Computed values

HSEsol gives aluminate sodalite Ca4Al6WO16 (space group I-43m, #217) a volume per atom of 15.0 A^3/atom. Measurements on Ca4Al6WO16 (I-43m) find a volume of 14.85 Å³/atom (diffraction).
PBE0 predicts that double perovskite Ca2InNbO6 (remark: of the electrons alone, at long wavelengths) has an optical index n of 2.02 and a birefringence δ of 0.0207.
B3LYP gives beta-GaS (remark: it relaxed far from the starting structure; from a calculation that gave no moduli) a C11 of 76.3 GPa, a C12 of 17.4 GPa, a C13 of 0.1 GPa, a C33 of 1.3 GPa, a C44 of 0.0 GPa and a C66 of 29.5 GPa. Experiment gives GaS (P63/mmc) a C11 of 157 GPa (β, single crystal, Brillouin scattering), a C12 of 33.4 GPa (Brillouin scattering by Polian et al.), a C13 of 15 GPa (295 K, ultrasound), a C33 of 36.4 GPa (β, neutron scattering), a C44 of 13.3 GPa (β, neutron scattering) and a C66 of 44.3 GPa (Brillouin scattering by Polian et al.).
BLYP predicts that Ti5Ge3 (space group P63/mcm, #193) has a cell parameter a of 7.677 Å and a c of 5.297 Å. As measured, it has a = 7.537, c = 5.223 Å (Mn5Si3 type, X-ray diffraction).
vdW-DF2 predicts that V2GeC (space group P63/mmc, #194) has a formation enthalpy of -0.29 eV atom⁻¹.
HSE06+D3 gives PdSe (space group P42/mbc) a formation enthalpy of -0.47 eV atom⁻¹.
OFR2 gives orthorhombic SiS2 (space group Ibam) a formation enthalpy of -0.66 eV atom⁻¹. When it is measured, the formation enthalpy is -250.6 kJ/mol, or -0.8658 eV/atom (298 K).
vdW-DF-cx gives BaV2O5(SeO3) (space group Pnma, #62) a cell parameter a of 13.863 Å, a unit-cell parameter b of 5.378 Å and a c of 8.946 Å. Experimentally, it has a = 13.929, b = 5.379, c = 8.985 Å (296 K, diffraction, on the paper's own axes).